Simulation summary

Calculations on neutral Se on the Mo site (Se_Mo) (next to 6 Se) in Mo2W2Se7Te (space group P3m1, no. 156) (36-site supercell) with PBE+D3(BJ) yield an average displacement of first-nearest-neighbor atoms away from the defect site of 0.151 angstrom and a largest displacement magnitude among host-lattice atoms of 0.206 angstrom.

With DFT (LDA), we obtain for a neutral interstitial H atom (H_i) in Ga2AlInO6 (space group P1, no. 1) (30 atoms per supercell, pure elements as reference) (remark: doubtful: it includes the strain energy of another functional's geometry) a ΔEf of 0.57 eV.

With DFT-PBE, we obtain for c-boron nitride a lattice constant a of 3.626 angstrom, a density ρ of 3.459 g cm⁻³, a mean nearest-neighbor separation of 1.570 angstrom and a minimum nearest-neighbour distance of 1.570 angstrom. When it is measured, a = 3.616 Å (cubic, 300 K) and the density is 3.48 g/cm³ (cubic, zincblende, theoretical density).

Calculations on a neutral P vacancy (site 3 of 6) in In3GaAl2P6 (space group P3m1) (36-atom cell) with DFT-PBEsol yield an average displacement of first-nearest-neighbor atoms away from the defect site of -0.321 angstrom and a largest displacement magnitude among host-lattice atoms of 0.348 angstrom.

Calculations on hexagonal perovskite rubidium nickel chloride with DFT (LDA) (remark: not the ground state; doubtful: it includes the strain energy of another functional's geometry) yield a ΔEf of -1.33 eV/atom.

Calculations on SnZnPAs (space group R3m, no. 160) with DFT-PBE yield a lattice constant a of 4.134 angstrom, a c-axis lattice parameter of 20.05 angstrom, a density ρ of 4.869 g cm⁻³, a mean nearest-neighbor separation of 2.488 angstrom and a minimum nearest-neighbour distance of 2.444 angstrom.

With DFT-PBE, we obtain for a (110)-oriented KRbBrI surface (space group P4/mmm, no. 123) (14.1 Å thick film) a surface energy σ of 0.09 J/m².

Calculations on neutral Ti on the Si site (Ti_Si) in benitoite (TiBaSi3O9) (28 atoms per supercell, pure elements as reference) with DFT (r2SCAN) yield a ΔEf of -0.06 eV.

With DFT-PBEsol, we obtain for AlGaS3 (space group R3c, no. 161) a ΔEf of -0.85 eV/atom.

With DFT-PBEsol, we obtain for Ba2TiNbO6 (space group P4/mmm) a cell volume per atom of 13.1 Å³ per atom.

Calculations on Zn3MgSi4N8 (space group P1, no. 1) with DFT-PBEsol yield a Mg–neighbour distance averaged over the 4 closest atoms of 2.070 angstrom.

With DFT-PBE, we obtain for Nb2CN (space group P4/mmm, no. 123) (remark: doubtful) a near-Fermi-level density of states (DOS, window half-width ≈ 0.4 eV) of 0.459 states/eV per atom and a ΔE_mix vs. Fm-3m NbC and Fm-3m NbN of -8.178 meV atom⁻¹.

Calculations on Sc3Li2NaN3Cl3 (space group Cm, no. 8) with DFT-PBEsol (remark: doubtful) yield an electron effective mass m* of 0.90 m0.

With DFT-PBEsol, we obtain for LiNbO3-type ZnSnO3 (space group R3c) a lattice constant a of 5.286 angstrom and a c-axis lattice parameter of 14.02 angstrom. Experimentally, it has a = 5.262, c = 14.003 Å (powder).

Calculations on a free-standing 2D crystal of hafnium ditelluride (HfTe2) with DFT-PBE (remark: doubtful: differences from other cells or methods may come from unequal k-meshes, smearings or other settings) yield a mean 2D Young's modulus of 43.49 N/m.

With LAK, we obtain for Ni4Co2P3 (space group Amm2, no. 38) a near-Fermi-level density of states (DOS, window half-width ≈ 0.4 eV) of 0.329 states/eV per atom.

Calculations on VTa2 (space group Fmmm, no. 69) with DFT-PBEsol yield a cell volume per atom of 16.3 Å³ per atom.

With r2SCAN+rVV10, we obtain for PdTiSi2 (space group Pmn21, no. 31) a near-Fermi-level density of states (DOS, window half-width ≈ 0.2 eV) of 0.371 states/eV per atom.

Calculations on a Ti dopant on a Nb site (Ti_Nb) in NbTaLi2O6 (space group R-3, no. 148) (sublattice concentration 1/4) with DFT-PBEsol (remark: doubtful) yield a ΔE_sub of 1.68 eV.

With DFT (r2SCAN), we obtain for NbTaSrBa3O9 (space group P3m1, no. 156) a density ρ of 6.492 g cm⁻³, a mean nearest-neighbor separation of 2.175 angstrom, a lattice constant a of 5.964 angstrom, a c-axis lattice parameter of 7.617 angstrom, a Nb–neighbour distance averaged over the 3 closest atoms of 1.890 angstrom and a Ta–neighbour distance averaged over the 3 closest atoms of 1.911 angstrom.

With SevenNet-l3i5 (machine-learned potential), we obtain for the (11-20) surface of Co2NiSi6 (space group P-3m1) (3.8 Å film) a surface energy σ of 1.58 J/m².

With DFT-PBEsol, we obtain for neutral Mg on the Zn site (Mg_Zn) in Zn2Mg3O5 (space group R-3m, no. 166) (40-site supercell) an average displacement of first-nearest-neighbor atoms away from the defect site of -0.021 angstrom and a largest displacement magnitude among host-lattice atoms of 0.026 angstrom.

With DFT (r2SCAN), we obtain for a free-standing 2D crystal of H2CrO2 (space group Cmc21, no. 36) (N = 2 layers) (remark: not the ground state) a maximum local spin moment of 3.021 μB.

Calculations on a neutral interstitial H atom (H_i) in t-selenium (biaxial ε∥ = +3% on (0001), 27 atoms/cell) with rev-vdW-DF2 yield a calculated max. energy gap near EF of 0.398 eV and a calculated ε(lowest unoccupied) − ε(highest occupied) of 0.000 eV. Experiment gives undoped Se (hexagonal selenium, P3121) a band gap of 1.8 eV (quoted experimental value).